LAK gives cubic Zr<sub>4</sub>C<sub>3</sub>N (Pm-3m) a density of states within about 0.2 eV of the Fermi level of 0.167 states/eV per atom.
rev-vdW-DF2 gives HfSeTe (P3m1) a density of states within about 0.2 eV of the Fermi level of 0.124 states/eV per atom, a shear modulus (Hill average) of 22.15 GPa, a Young's modulus (Hill average) of 54.27 GPa, an elastic constant C11 of 98.31 GPa, an elastic constant C12 of 21.05 GPa and an elastic constant C13 of 11.49 GPa.
DFT-PBE predicts that TiCrCo4 (F-43m) has a density of states within about 0.2 eV of the Fermi level of 1.470 states/eV per atom, a spin polarisation near the Fermi level of -7.85 % and a largest spin moment on one atom of 2.451 μB.
DFT-PBE gives MnTe (P63/mmc) (+2.25% shear strain between [0001] and [1-100]) (remark: doubtful) a density of states within about 0.2 eV of the Fermi level of 0.307 states/eV per atom.
GFN1-xTB (tight binding) gives tetragonal Si<sub>2</sub>CGe (P-4m2) (-2% biaxial strain in the (001) plane) a density of states within about 0.2 eV of the Fermi level of 0.145 states/eV per atom, an energy relative to the unstrained cell of 8.855 meV/atom and a mean in-plane stress, positive in tension of -4.281 GPa.
DFT (LDA) predicts that PtCoNiSi6 (Imm2) has a density of states within about 0.2 eV of the Fermi level of 0.154 states/eV per atom.
WC predicts that collapsed tetragonal CaFe2As2 (I4/mmm) (-0.8% biaxial strain in the (110) plane) has a density of states within about 0.2 eV of the Fermi level of 0.485 states/eV per atom.
DFT (LDA) gives cubic Mo<sub>7</sub>Ru (Im-3m) a density of states within about 0.2 eV of the Fermi level of 0.986 states/eV per atom.
DFT (LDA) gives WCrO6 (P4/mmm) (at 3 GPa) a density of states within about 0.2 eV of the Fermi level of 0.418 states/eV per atom.
DFT-PBEsol predicts that GeTeS4 (Cmmm) has a density of states within about 0.2 eV of the Fermi level of 0.298 states/eV per atom.
Measurements on unstrained Ni (Fm-3m) find an ordered moment of 0.62 μB (for Ni, neutron scattering). DFT-PBEsol gives cubic nickel (Fm-3m) (+2.4% biaxial strain in the (111) plane, other dimensions held) a density of states within about 0.2 eV of the Fermi level of 1.829 states/eV per atom, a mean Fermi velocity of 2.665 10⁵ m/s, a spin polarisation near the Fermi level of -79.88 % and a largest spin moment on one atom of 0.642 μB.
PBE+D3(BJ) predicts that tetragonal CuSn<sub>2</sub>ZnO<sub>4</sub> (P4mm) has a density of states within about 0.2 eV of the Fermi level of 0.228 states/eV per atom.
DFT-PBE predicts that Sn2GeSi (Pmm2) (+0.75% biaxial strain in the (100) plane) has a density of states within about 0.2 eV of the Fermi level of 0.066 states/eV per atom.
DFT-PBEsol predicts that Zr2Fe (I4/mcm) (+1.5% uniaxial strain along [100]) has a density of states within about 0.2 eV of the Fermi level of 1.024 states/eV per atom, an energy relative to the unstrained cell of 0.930 meV/atom and a uniaxial stress, positive in tension of 1.018 GPa.
DFT-PBEsol gives orthorhombic Ag<sub>2</sub>In (Amm2) a density of states within about 0.2 eV of the Fermi level of 0.301 states/eV per atom.
DFT-PBEsol gives orthorhombic ordered Hf<sub>0.5</sub>Zr<sub>0.5</sub>WMo (Imm2) (+1.5% biaxial strain in the (001) plane) a density of states within about 0.2 eV of the Fermi level of 0.495 states/eV per atom, an energy relative to the unstrained cell of 7.124 meV/atom and a mean in-plane stress, positive in tension of 4.251 GPa.